Computed values

DFT-PBEsol gives the neutral H interstitial in padmaite (PdBiSe) (24-atom supercell) a density of states within about 0.4 eV of the Fermi level of 0.392 states/eV per atom.
DFT-HSE06 predicts that a freestanding sheet of TlCrO₂Cl₂ in Pmm2 (1 ML) (remark: doubtful) has an ionization potential of 8.05 eV.
DFT-HSE06 gives a neutral vacant O site (site 2 of 8) in Sr₃CaSn₄O₁₂ in Pm (40 atoms per supercell, pure elements as reference) a formation energy of 4.57 eV.
DFT-HSE06 predicts that a (0 0 1)-oriented surface of Mg₂Zr₂Zn in I4/mmm (slab thickness = 10.3 Å) has a theoretical band gap of 0.00 eV.
DFT-PBEsol predicts that a (0 0 1)-oriented surface of caesium ozonide in P2₁/c (slab thickness = 7.7 Å) (remark: doubtful: the cells may differ in a second way, such as a distortion that only some of them made, so their differences needn't come from the stated change) has a theoretical band gap of 0.66 eV.
HSEsol predicts that a (1 0 0)-oriented surface of BaHAt in P4/nmm (slab thickness = 14.2 Å) has an ionization potential of 5.04 eV.
DFT-HSE06 predicts that In3GaAl2AsSb5 in P1 has a density of 5.185 g/cm³, a mean distance to the nearest neighbour of 2.630 Å, a lattice constant a of 6.271 Å, a lattice constant b of 7.661 Å, a lattice constant c of 8.876 Å and a mean distance from Ga to its 4 nearest neighbours of 2.665 Å.
DFT-HSE06 gives a freestanding sheet of Mg₂MnCl₆ in C2/m (1 ML) a net magnetic moment of 0.56 μB per atom.
r2SCAN0 predicts that Ca₅Mg₃C₁₆ in Fmmm has a theoretical band gap of 4.21 eV.
DFT-r2SCAN predicts that Zr substituting for V in BaMgAg2V2O8 in P-3 (16.7% Zr) has a net spin moment of the cell of 1 μB and a largest spin moment on one atom of 0.210 μB.
PBEsol+DMFT gives a (001) thin film of MoCo₂ (thickness ≈ 8 Å, indexed as {0001} in the underlying hexagonal cell, Al substituted for the outermost Co) a largest lasting moment of a d shell in the paramagnet of 0.381 μB, a largest instantaneous moment of a d shell of 1.773 μB and a mass enhancement of the quasiparticles of 1.442.
DFT-HSE06 predicts that a (101̄0)-oriented surface of MgZn2-type ScTc₂ (slab thickness = 13.5 Å) has a theoretical band gap of 0.00 eV. In the lab, bulk ScTc2 (P63/mmc) shows a band gap of 0 eV (a metal, no gap).
DFT-HSE06 gives a (0 0 1)-oriented surface of Ti₈ZnSb₂ in C2/m (slab thickness = 6.4 Å) a density of states within about 0.2 eV of the Fermi level of 1.016 states/eV per atom.
HSE12s gives a (112̄0)-oriented surface of BaMgPdAl in R3m (slab thickness = 6.7 Å) a density of states within about 0.2 eV of the Fermi level of 0.735 states/eV per atom.
DFT-PBEsol gives ScZrTi₂P₂ in I4mm a formation energy of -1.25 eV per atom.
DFT (LDA) gives an As-for-Te substitution in Ga₂Se₂Te in I4₁md (1 out of 6) a theoretical gap between filled and empty levels of 0.184 eV.
DFT-PBEsol predicts that a Pt-for-Au substitution in AuCu₄Sn₃ in Pmm2 (1 out of 4) has a density of states within about 0.4 eV of the Fermi level of 0.424 states/eV per atom.
DFT-r2SCAN predicts that a (0 0 1)-oriented surface of Pd₃Ag₈ in C2/m (slab thickness = 9.8 Å) has a density of states within about 0.2 eV of the Fermi level of 0.281 states/eV per atom.
DFT (LDA) gives L12 NbRh₃ a density of states within about 0.4 eV of the Fermi level of 0.594 states/eV per atom.
DFT-HSE06 gives YScRhPt in P4mm (remark: doubtful) a density of states within about 0.2 eV of the Fermi level of 0.475 states/eV per atom and a mean Fermi velocity of 6.196 10⁵ m/s.
DFT-PBEsol gives a (10-10) film of CrRh2 (about 12 Å thick) a lattice constant a of 2.664 Å, a lattice constant b of 7.067 Å, a mean distance to the nearest neighbour of 2.492 Å and a height between the outermost atoms of 10.38 Å.
DFT-PBEsol gives the neutral N interstitial in Mg₂AuAg in P4/mmm (32 atoms per supercell, pure elements as reference) a formation energy of 0.75 eV.
HSE03 predicts that chalcopyrite InGaSb₂ has a theoretical smallest direct gap of 0.322 eV. Experimentally, Ga0.5In0.5Sb (alloy, F-43m) has a band gap of 0.34 eV.
DFT-HSE06 gives Mg₂OsRuO₈ in P2 (remark: doubtful) a theoretical band gap of 0.61 eV.